First-principles data

optB88-vdW predicts that NbSe3 in P21/m has a magnetization M of 0.00 μ_B/atom.
Experimentally, HfCo (Pm-3m) has a formation enthalpy of -85.6 kJ/mol (298 K, direct synthesis calorimetry). r²SCANh predicts that B2 HfCo in Pm-3m has an E_f of -0.47 eV/atom.
As measured, EuTe (Fm-3m) has a bulk modulus of 40 GPa (298 K). AM05 predicts that rock-salt EuTe in Fm-3m has a bulk modulus B_0 of 37 GPa.
r2SCAN meta-GGA gives Ruddlesden-Popper Ba2ZrS4 a calculated energy band gap of 0.94 eV.